Computed values

When trigonal tellurium (-1% strain applied along the [11-20] axis) is calculated with DFT (LDA), the E_strained − E_unstrained is 0.480 meV atom⁻¹ and the tension-positive uniaxial stress is -0.377 GPa.
When LaYO3 (lanthanum yttrium oxide) (space group #156) is calculated with DFT-PBEsol, the density is 6.262 g cm⁻³, the nearest-neighbor distance averaged over all atoms is 2.308 angstrom, the unit-cell edge length a is 3.779 angstrom, the length of lattice vector c is 5.913 angstrom and the average Y-site bond length (4 nearest neighbors) is 2.221 angstrom.
When CaTbMn2O6 (space group #31) is calculated with PBE+U, the average volume per atom is 11 A^3/atom.
We ran GFN1-xTB (tight binding) on Sn2GeSi (space group #12) (biaxial ε_∥ = +4.5%, (100) plane) and found that its average volume per atom is 29 A^3/atom.
When face-centered cubic tantalum metal is calculated with DFT (r2SCAN), the average volume per atom is 19 A^3/atom. Experimentally, Ta (P-421m) has a volume of 18.41 Å³/atom (diffraction).
When InGaO3 (space group #8) (biaxial ε_∥ = +1.5%, (100) plane) is calculated with DFT-PBE, the average volume per atom is 13 A^3/atom. In experiments on unstrained InGaO3 (P63/mmc), the volume is 11.42 Å³/atom (diffraction).
We ran GW (G₀W₀@PBE) on cubic hafnia (space group #225) and found that its computed energy gap is 5.2 eV. Experiment gives HfO2 (monoclinic, P21/c) a band gap of 5.8 eV.
We ran PET-OMat-S (machine-learned potential) on Nb3Ti2Ge3 (space group #193) and found that its E_f is -0.6 eV atom⁻¹.
We ran DFT (r2SCAN) on LuGaO3 (space group #194) (same cell size and shape as LuAlO3) and found that its nearest-neighbor distance averaged over all atoms is 1.952 angstrom and its average Ga-site bond length (5 nearest neighbors) is 1.919 angstrom.
When As2ScB3N6 (space group P3m1) is calculated with DFT (LDA), the electronic DOS in a window of about ±0.4 eV centered on the Fermi energy is 0.252 states/eV per atom.
We ran rSCAN on TaNbN2 (space group P3m1) (+1% uniaxial strain along [11-20]) and found that its average volume per atom is 11 A^3/atom.
We ran DFT-PBEsol on LaAu3GaAl (space group #10) (remark: doubtful: it includes the strain energy of another functional's geometry) and found that its E_f is -0.6 eV atom⁻¹.